DFT results

We ran r2SCAN meta-GGA on V3BC (Cmcm) and found that its total magnetic moment per atom is 0.00 Bohr magnetons per atom.
When wurtzite-derived beta-copper(I) gallium oxide is calculated with r2SCANh, the total magnetic moment per atom is 0.00 Bohr magnetons per atom.
We ran r2SCAN+U on Fe$_2$AlVO$_6$ (P1) and found that its V/N is 9.8 Å3/atom.
When RbFe$_2$Se$_3$ (Cmcm) is calculated with r2SCAN+rVV10, the total magnetic moment per atom is 0.00 Bohr magnetons per atom.
When PbSO3 (P21/m) is calculated with GGA-PBE, the V/N is 15.5 Å3/atom. Measurements on PbSO3 (P21/m) find a volume of 14.77 Å³/atom (diffraction).
We ran r2SCAN meta-GGA on Pb$_2$TiTcO$_6$ (C2/m) and found that its magnetisation μ$_{0M}$ is 0.00 T and its energy change from FM to the most stable non-FM ordering is -91 meV per magnetic atom.
We ran r2SCAN meta-GGA on La$_2$NbReN$_6$ (R3) and found that its energy relative to competing phases is -20 meV atom⁻¹.
When Cr$_3$V$_2$O$_{10}$ (Cm) is calculated with r2SCAN+U, the heat of formation is -2.27 eV/atom.